Simulation summary

| formula | symmetry | case | method | atomic volume [Å³/atom] | measured |
|---|---|---|---|---|---|
| cubic TiSnPb2O6 | #225 | at 4.5 GPa | GGA-PBEsol | 12.5 | - |
| monoclinic YNbO4 (yttrium niobate) | #13 | biaxial ε∥ = +2.4%, (001) plane | PET-MAD-S 1.6 (machine-learned potential) | 12.6 | unstrained YNbO4 (C2/c): volume 12.36 Å³/atom (diffraction) |
| trigonal ordered W0.5Mo0.5SSe | #156 | biaxial ε∥ = +4.5%, (0001) plane | SevenNet-l3i5+D3(BJ) (machine-learned potential) | 19.6 | - |
| Mo2S3Se | P-3m1 | - | PET-MAD-S 1.6+D3(BJ) (machine-learned potential) | 18.5 | - |